AlBAs2 (P-4m2) | MS2 | effective mass of electrons: 0.41 mₑ
Li (Fm-3m) | r2SCAN+rVV10 | volume: 20.4 Å^3/atom [measured: volume 21.35 Å³/atom (diffraction)]
CuAu-ordered GaP0.5As0.5 | DFT (PBEsol) | lattice parameter along the a axis: 3.923 Å | c-axis lattice parameter: 5.545 Å | ρ_calc: 4.775 g cm⁻³ | average nearest-neighbor distance: 2.387 Å | shortest center-to-vertex distance in the Ga coordination polyhedron: 2.373 Å | distance from gallium to the furthest atom in its first coordination sphere: 2.432 Å
TiAgGa2 (P3m1) | DFT (PBEsol) | electronic density of states near the Fermi level (within about 0.2 eV): 0.832 states/eV per atom | direction-averaged Drude plasma frequency: 3.643 eV | basal-plane Drude plasma energy ħω_p: 3.975 eV | c-axis Drude plasma frequency: 2.865 eV | orientationally averaged ρλ figure of merit: 12.83 10⁻¹⁶ Ω m² | basal-plane ρλ: 11.26 10⁻¹⁶ Ω m²
zincblende ZnS (F-43m), P = 10 GPa | DFT (PBEsol) | Hill shear modulus: 31.50 GPa | E_VRH: 86.93 GPa | C11: 144.5 GPa | C12: 108.8 GPa | C44: 46.06 GPa [measured: ZnS (F-43m): C44 46.1 GPa (at room temperature, on a single crystal); ZnS (F-43m) at ambient pressure: Young's modulus 74.5 GPa (Cleartran grade); ZnS (cubic, F-43m) at ambient pressure: shear modulus 33 GPa (polycrystal, 293 K, isotropic average from single-crystal data), C11 104 GPa (single crystal); ZnS (sphalerite, F-43m) at ambient pressure: C12 65 GPa (single crystal, 298 K)]
hexagonal close-packed Zr | DFT (PBEsol) | electron-phonon resistivity at 300 K: 50.1 μΩ-cm [measured: resistivity 40 μΩ cm (hcp, 293 K)]
LiMgPdSn (F-43m) | DFT (PBE) | heat of formation: -0.58 eV atom⁻¹
wurtzite LiI | SCAN | energy difference ΔE vs. the rock salt (B1) structure: -19.31 meV per atom
rutile-type OsO2, -1.5% isotropic strain within the (110) plane | PET-OMat-S (machine-learned potential) | volume: 10.7 Å^3/atom [measured: unstrained OsO2 (P42/mnm): volume 10.75 Å³/atom (diffraction)]
Tl2CdCl4 (I4/mmm) | vdW-DF2 (remark: without LO-TO splitting) | highest-frequency Γ mode without LO–TO splitting: 233 cm-1
CuAl2 (P-3m1), in the unit cell of NiAl2 | DFT (PBE) | electronic density of states near the Fermi level (within about 0.2 eV): 0.229 states/eV per atom
Pb4SeS3 (Pm-3m) | DFT (PBEsol) | ρ_calc: 7.869 g cm⁻³ | average nearest-neighbor distance: 2.981 Å | lattice parameter along the a axis: 5.961 Å | mean bond length at the Se site for 6-fold coordination: 2.981 Å | mean bond length at the S site for 6-fold coordination: 2.981 Å
LiF (Fm-3m) | DFT (PBE) | VRH Poisson's ratio: 0.218 | polycrystalline longitudinal sound velocity: 7.111 km/s | shear sound speed (polycrystalline): 4.270 km/s | elastic-constant Debye temperature TD: 691.9 K [measured: Poisson's ratio 0.215 (298 K, adiabatic, Hill average of single-crystal elastic constants, ultrasonic), longitudinal speed of sound 7.2 km/s (298 K), transverse speed of sound 4.301 km/s (rock salt, 295 K, adiabatic, Hill average from single-crystal constants, ultrasonic pulse), Debye temperature 730 K (approximate, at or below 40 K)]
chalcopyrite LiAlTe2 | DFT-LDA | volume: 28.5 Å^3/atom
YScGa2N4 (P4mm) | r2SCAN meta-GGA | heat of formation: -1.07 eV atom⁻¹
LaAl2Ge2 (P-3m1), under uniaxial strain of +2% in the [0001] direction, other dimensions fixed | r2SCAN meta-GGA | electronic density of states near the Fermi level (within about 0.2 eV): 0.359 states/eV per atom | direction-averaged Drude plasma frequency: 4.302 eV | basal-plane Drude plasma energy ħω_p: 5.078 eV | c-axis Drude plasma frequency: 1.984 eV | orientationally averaged ρλ figure of merit: 18.55 10⁻¹⁶ Ω m² | basal-plane ρλ: 13.60 10⁻¹⁶ Ω m²